First-principles data

We ran PBEsol on the trigonal CsKZn2As2(11-20) surface (P-3m1) (t_film = 10.5 Å) and found that its electron affinity χ is 2.69 eV.
When the neutral aluminum self-interstitial (Al_i) in tetragonal La2AgAl7 (P-4m2) (pure-element reservoirs, 30-atom supercell) is calculated with r²SCAN, the formation energy is 2.82 eV.
When the neutral ruthenium vacancy (VRu) in tetragonal Ti3RuCu2 (P4/mmm) (supercell of 24 atoms) is calculated with HSE06, the density of electronic states g(E) within roughly 0.4 eV on either side of the Fermi level is 0.556 states/eV per atom, the spin polarization P close to the Fermi level is -4.94 % and the largest local spin magnetic moment μ_spin is 1.005 μ_B.
When rhombohedral Zn4TeSe3 (R-3m) is calculated with GLLB-SC, the orientationally averaged effective hole mass (harmonic average) is 0.410 m_e.
When the rhombohedral Na2ScO6I(11-20) surface (R-3) (t_film = 8.2 Å) is calculated with HSE06, the computed minimum direct band gap is 2.527 eV.
We ran HSE06 on a neutral zinc-on-cadmium antisite defect (ZnCd) (next to 4 S) in rhombohedral Cd2Zn5S6Se (R3m) (supercell of 42 atoms) and found that its average displacement of first-nearest-neighbor atoms away from the defect site is -0.151 Å and its maximum host-atom displacement is 0.179 Å.
When the tetragonal V3Ag2(110) surface (I4/mmm) (t_film = 6.4 Å) is calculated with BLYP, the vacuum work function is 3.75 eV.
We ran PBEsol on A15 V3Sn (Pm-3n) and found that its volume is 14.7 Å^3/atom. In the lab, V3Sn (Pm-3n) shows a volume of 15.23 Å³/atom (diffraction).